According to MACE-MPA-0 (machine-learned potential), CoCuAl (Imma) has an atomic volume of 12.6 Å³/atom.
At the r2SCAN level, CsScMo$_2$O$_8$ (P-3m1) shows an atomic volume of 19.9 Å³/atom.
According to PBE, TaNb$_3$Co$_8$ (P-4m2) has an atomic volume of 12.7 Å³/atom.
At the rVV10 level, TaNbMo$_2$S$_8$ (Pm) shows an atomic volume of 19.1 Å³/atom.
According to PBEsol, CSi3 (R3m) (-1.2% biaxial strain in the (0001) plane) has an atomic volume of 14.2 Å³/atom.
According to MACE-MPA-0 (machine-learned potential), MoSi (P2$_1$3) has an atomic volume of 14.6 Å³/atom.
At the SevenNet-l3i5 (machine-learned potential) level, Be$_4$ReGa (F-43m) (+3% uniaxial strain along [111]) shows an atomic volume of 10.1 Å³/atom.
According to MACE-MPA-0 (machine-learned potential), orthorhombic WSnO$_4$ has an atomic volume of 14.5 Å³/atom. Measurements on it find a volume of 13.65 Å³/atom (diffraction).
At the PBEsol level, Ba$_6$SnSiO$_{10}$ (I-42m) shows an atomic volume of 17.5 Å³/atom.
At the SevenNet-l3i5 (machine-learned potential) level, MnB2 (P6/mmm) (-3% biaxial strain in the (0001) plane) shows an atomic volume of 7.4 Å³/atom. Experiment gives unstrained MnB2 (P6/mmm) a volume of 7.92 Å³/atom (diffraction).
According to PET-MAD-S 1.6 (machine-learned potential), Y2InGaS6 (P-6m2) has an atomic volume of 23.7 Å³/atom.
At the SevenNet-l3i5 (machine-learned potential) level, cubic BaZrO$_3$ (started as R3m) shows an atomic volume of 15.4 Å³/atom. Measurements on it find a volume of 14.73 Å³/atom (diffraction).